DFT results

Formula  Space group  Case  Theory  Remark  Result  experiment
tetragonal ZrSc₂Al  No. 123  at the lattice parameters of MgSc₂Zr  PBEsol  -  computed band-gap energy 0.00 eV  -
monoclinic InNaS₂  No. 5  -  PBEsol  without LO-TO splitting  ω_max(Γ) 300 1/cm  InNaS2 (rhombohedral layered, R-3m): highest zone-centre phonon 293 cm⁻¹ (film, 300 K, Raman)
tetragonal SnCu₃Te₄  No. 121  -  LDA  -  E_f -0.09 eV per atom  -
cubic ordered Mg₀.₅Cd₀.₅Cu  No. 225  -  PET-OMAD-S (machine-learned potential)  -  E_f -0.04 eV per atom  -
monoclinic Nb₂H  No. 12  -  rev-vdW-DF2  -  near-Fermi-level density of states (DOS, window half-width ≈ 0.2 eV) 0.583 states/eV per atom; mean Fermi velocity ⟨vF⟩ 4.873 10⁵ m/s  -
hexagonal NbHfC₂  No. 187  -  r²SCAN+SOC  -  E_f -0.73 eV per atom  -
antiperovskite Sr3NSb  Pm-3m  -  PET-OMAD-S (machine-learned potential)  -  Voigt–Reuss–Hill shear modulus 44.00 GPa; Hill Young's modulus EH 102.2 GPa; C11 114.3 GPa; C12 18.33 GPa; C44 41.52 GPa; maximum zone-centre phonon frequency ω_max of the modelled cell 414.4 1/cm  -
NaYSeTe  I212121  +0.8% biaxial strain in the (001) plane  HSEsol  -  computed min. direct gap 3.067 eV  -
MgAgSn2  P4/mmm  -  PBEsol  -  C13 49.20 GPa; C33 92.05 GPa; C44 11.53 GPa; direction-averaged Drude plasma frequency 8.342 eV; ħω_p,ab 8.618 eV; c-axis Drude plasma frequency 7.759 eV  -
cubic ordered MgTe₀.₇₅Se₀.₂₅  No. 221  -  PET-MAD-S 1.6 (machine-learned potential)  doubtful: the cell and its end members may not have kept one structure  alloy formation enthalpy from the Fm-3m parent compounds MgSe and MgTe 42.03 meV per atom  -
monoclinic H₄FeO₂Br₂  No. 12  -  PBEsol  -  maximum local spin moment 3.366 Bohr magnetons  -
cubic InZnScY  No. 216  -  SevenNet-l3i5 (machine-learned potential)  -  Voigt–Reuss–Hill shear modulus 18.30 GPa; Hill Young's modulus EH 50.07 GPa; C11 74.11 GPa; C12 57.56 GPa; C44 30.90 GPa; Poisson's ratio (Hill) 0.368  -